First-principles data

Mg4MnCd3S4Te4 in Cm, +3% uniaxial strain along [010] by TASK → max. atomic spin moment ms 4.552 μ_B
Ag2FeGeSe4 in Pmn21 by BLYP (remark: not the ground state) → max. atomic spin moment ms 3.280 μ_B
LiCrTe2 in R-3m by r2SCAN meta-GGA → max. atomic spin moment ms 3.308 μ_B; vs measured: LiCrTe2 (P-3m1): ordered moment = 3.09 μB (for Cr, 1.8 K, neutron powder diffraction)
Cd₄Mn₆TeS₃Se₆ in Pm, ferromagnetic by HLE17 → max. atomic spin moment ms 4.552 μ_B
UCu₂P₂O₁₀ in C2/m by PBEsol+SOC → max. atomic spin moment ms 0.600 μ_B, maximum absolute m_orb over all atomic sites 0.050 μ_B
LaMn₂SiN in Cmcm, -0.75% [100] uniaxial strain by HSE06 hybrid DFT → max. atomic spin moment ms 3.908 μ_B
FeBi₂F₈ (iron bismuth fluoride) in C2/m by r²SCAN0 → max. atomic spin moment ms 3.625 μ_B
Rb₂NiPbO₄ (rubidium nickel lead oxide) in P2/m by r2SCAN meta-GGA → max. atomic spin moment ms 1.678 μ_B
CuV₃O₈ (copper vanadium oxide) in C2/m, (010) biaxial strain, ε = -1% by r²SCAN+D3(BJ) → max. atomic spin moment ms 0.836 μ_B
PbCuPt₂O₆ (lead copper platinum oxide) in Cmmm by HSE03 → max. atomic spin moment ms 0.654 μ_B
Y₃TiO₆ (yttrium titanium oxide) in R3 by PBEsol+U → max. atomic spin moment ms 0.870 μ_B
Mn2CoAl in F-43m, +1.5% biaxial strain in the (110) plane by WC → max. atomic spin moment ms 3.118 μ_B
RbVS₂O₈ in C2/m by HSE06 hybrid DFT → max. atomic spin moment ms 1.866 μ_B
Na₂AuCoO₄ (sodium gold cobalt oxide) in Pm, pressurized to 4 GPa by HSE06 hybrid DFT → max. atomic spin moment ms 1.772 μ_B
ErSeI in Pmmn, (001)-plane biaxial strain: +1%, cell clamped out of plane by r²SCAN+D3(BJ) (remark: not the ground state) → max. atomic spin moment ms 2.850 μ_B
double perovskite Ba₂LuRuO₆, initial space group: Fm-3m by r2SCAN meta-GGA → max. atomic spin moment ms 2.037 μ_B; vs measured: ordered moment = 2.43 μB (for Ru, with the magnetic form factor of Zr⁺, at 5 K, by neutron diffraction, on a powder)